Simulation summary

Sr3Y2Ge3O12 (space group Ia-3d); DFT-r2SCAN; V/N: 14 Å³ per atom
Zn16Be16OTe31 (space group Imm2); HSEsol; V/N: 25 Å³ per atom
Magnéli phase tetravanadium heptoxide; DFT-HSE06; V/N: 10 Å³ per atom [measured: volume = 10.04 Å³/atom (diffraction)]
Hf4BN2 (space group Cmcm); DFT-r2SCAN; V/N: 14 Å³ per atom
barium monosilicide (BaSi) (space group Cmcm); r2SCAN+rVV10; V/N: 31 Å³ per atom [measured: volume = 30.97 Å³/atom (diffraction)]
AlPSeZn (space group Pmn2$_1$); r2SCAN+rVV10; V/N: 21 Å³ per atom
manganese germanide Mn$_4$Ge (space group I4/m); DFT-r2SCAN; V/N: 14 Å³ per atom
manganese nickel aluminum antimonide Mn$_8$Ni$_9$Al$_{18}$Sb (space group C2/m); DFT-r2SCAN; V/N: 13 Å³ per atom
orthorhombic lanthanum vanadite; DFT-r2SCAN; V/N: 12 Å³ per atom [measured: volume = 12.08 Å³/atom (diffraction)]
copper cadmium gallium telluride CuCd$_2$GaTe$_4$ (space group I$\bar{4}$); r2SCANh; V/N: 31 Å³ per atom
Rb3NaRu2O8 (space group P-3m1); r2SCANh; V/N: 18 Å³ per atom
bismuth magnesium oxide Bi$_4$MgO$_9$ (space group P2/c); DFT-r2SCAN; V/N: 14 Å³ per atom